Computed values

crystal & space group & system & functional & remark & result & experiment \\
\hline
MnAgIn2SeS3 & Cm & - & r²SCAN & doubtful: it includes the strain energy of another functional's geometry & ΔE_f -0.6 eV atom⁻¹ & - \\
monoclinic MgPd7Sb2As2 & C2/m & - & HSE03 & - & electronic DOS in a window of about ±0.4 eV centered on the Fermi energy 0.381 states/eV per atom & - \\
A15 Mo3Ir & - & - & r2SCAN+SOC & - & electronic DOS in a window of about ±0.4 eV centered on the Fermi energy 1.049 states/eV per atom & - \\
(110)-oriented cubic MgPd2Sb surface & Fm-3m & 4.6 Å thick & r2SCAN+SOC & - & calculated band gap 0.0 eV & - \\
Zr2TiNbN4 & P4mm & (110) surface, 6.7 Å film & r²SCAN & - & calculated band gap 0.0 eV & - \\
triclinic FeCl3 & P1 & Mn incorporated on the Fe sublattice (site 1 of 2), substitution level 1/8 & DD-r2SCANH & - & calculated largest energy gap near the Fermi level 2.803 eV; calculated gap between the highest occupied and lowest unoccupied levels 2.803 eV; net μ_spin per cell 1 μ_B; maximum site-projected spin moment 4.049 μ_B & - \\
(001)-oriented tetragonal LaRh4Sn6 surface & I-42m & 4.8 Å thick & GGA-PBEsol & - & work function Φ 4.5 eV & - \\
orthorhombic InTe & Pnnm & - & rMS-RPBEl & - & cell volume per atom 30 Å³ per atom & InTe (Fm-3m): volume = 29.22 Å³/atom (diffraction) \\
In5Ga2P5As2 & Cm & Sn substituting for Ga (next to 4 P), 1 in 6 & vdW-DF & - & calculated gap between the highest occupied and lowest unoccupied levels 0.000 eV & - \\
tetragonal RhHg2 & P4/mmm & Mg incorporated on the Hg sublattice, substitution level 1/16 & WC & - & electronic DOS in a window of about ±0.4 eV centered on the Fermi energy 0.404 states/eV per atom & - \\
Y2NiZnO6 & R-3 & - & LDA & doubtful: it includes the strain energy of another functional's geometry & ΔE_f -2.6 eV atom⁻¹ & - \\
rhombohedral LiSr3NbO6 & R-3c & Pt incorporated on the Li sublattice, substitution level 1/4 & mBEEF & doubtful: it includes the strain energy of another functional's geometry & energy of substitution 4.8 eV & - \\
Hf3Ti2S5Se5 & Cm & - & rVV10 & - & cell volume per atom 23 Å³ per atom & - \\
cubic UNi4Sn & F-43m & Bi incorporated on the Sn sublattice, substitution level 1/4 & GGA-PBEsol & - & electronic DOS in a window of about ±0.4 eV centered on the Fermi energy 1.471 states/eV per atom; spin polarisation of the electronic states near the Fermi level 46.13 %; net μ_spin per cell 3.83 μ_B; maximum site-projected spin moment 1.105 μ_B & - \\
monoclinic AuO & P2_1/c & N incorporated on the O sublattice, substitution level 1/16 & HSE06 & - & unit-cell parameter a 5.891 Å; b lattice parameter 3.884 Å; lattice constant c 5.584 Å; average of the 3 shortest interatomic distances from the doping site 1.961 Å; relative change in mean atomic volume 0.667 % & - \\
(11-20)-oriented trigonal RbLiSnCl6 surface & P312 & 9.7 Å thick & r²SCAN & - & electron affinity 5.1 eV & - \\
tetragonal Zr2IrNi3Si4 & P-4m2 & Ta incorporated on the Zr sublattice, substitution level 1/8 & LDA & doubtful: it includes the strain energy of another functional's geometry & energy of substitution 2.0 eV & - \\
monoclinic Ag3In2Sn2 & C2/m & - & PET-MAD-S 1.6 (machine-learned potential) & - & Hill shear modulus 11.51 GPa; isotropic Young's modulus in the Voigt–Reuss–Hill (VRH) scheme 32.36 GPa; VRH Poisson's ratio 0.406; polycrystalline P-wave velocity 2.987 km s⁻¹; polycrystalline transverse sound velocity 1.190 km s⁻¹; Debye temperature (elastic) 141.0 K & - \\
zinc blende CdTe & F-43m & Gd incorporated on the Cd sublattice, substitution level 1/16 & GGA-PBEsol & - & unit-cell parameter a 6.537 Å; average of the 4 shortest interatomic distances from the doping site 3.001 Å; relative change in mean atomic volume 2.246 % & - \\
tetragonal InAl4N5 & I-4 & O incorporated on the N sublattice (next to 3 Al and 1 In), substitution level 1/20 & r²SCAN & - & calculated largest energy gap near the Fermi level 2.941 eV; calculated gap between the highest occupied and lowest unoccupied levels 0.000 eV & Al0.8In0.2N (alloy, P63mc): band gap = 4.24 eV (film, along c, 300 K, spectroscopic ellipsometry) \\
AlB2-type NbB2 & P6/mmm & Re incorporated on the Nb sublattice, substitution level 1/8 & GGA-PBEsol & - & energy of substitution 2.9 eV & - \\
Mn3Ni & P63/mmc & - & PET-OMat-S (machine-learned potential) & - & ΔE_f -0.1 eV atom⁻¹ & - \\
trigonal Hf2CuZn6 & P-3m1 & neutral Zn vacancy defect, 27-atom supercell, elemental reference states & GGA-PBEsol & - & E_form 0.9 eV & - \\
IrO2 & P42/mnm & - & GGA-PBEsol & - & incompressibility 300 GPa & - \\
tetragonal Ta2Ru3 & I4/mmm & neutral Ta vacancy defect, periodic cell with 25 atoms & vdW-DF-cx & doubtful: the average over energy may be far from the value at the Fermi level itself, and can even change the other way & electronic DOS in a window of about ±0.4 eV centered on the Fermi energy 0.739 states/eV per atom & - \\
(010)-oriented orthorhombic CoAsS surface & Pmn2_1 & 18.1 Å thick & HSE06 & - & calculated band gap 0.0 eV & bulk CoAsS (cobaltite, Pca21): band gap = 0.6 eV (298 K) \\
hexagonal UFe3B2 & P6/mmm & - & LDA & - & electronic DOS in a window of about ±0.4 eV centered on the Fermi energy 0.888 states/eV per atom & - \\
CdZnO2 & Cm & Cu substituting for Cd (site 2 of 2), 12.5% Cu & GGA-PBEsol & - & net μ_spin per cell 1.073 μ_B; maximum site-projected spin moment 0.568 μ_B & - \\
(100)-oriented orthorhombic In3AsSSe2 surface & Pmn2_1 & 8.2 Å thick & r²SCAN & - & surface energy γ 0.4 J m⁻² & - \\
MnS2O6F2 & P-3 & neutral F vacancy, 33-atom cell & DD-r2SCANH & doubtful & calculated largest energy gap near the Fermi level 4.931 eV & - \\
orthorhombic LiHZnCO4 & Pmn2_1 & P incorporated on the O sublattice (site 3 of 4), substitution level 1/16 & r2SCAN+D4 & - & net μ_spin per cell 1 μ_B; maximum site-projected spin moment 0.263 μ_B & - \\
IrSbAs & P21/c & (100) surface, 11.6 Å film & HSEsol & - & electron affinity 4.8 eV & - \\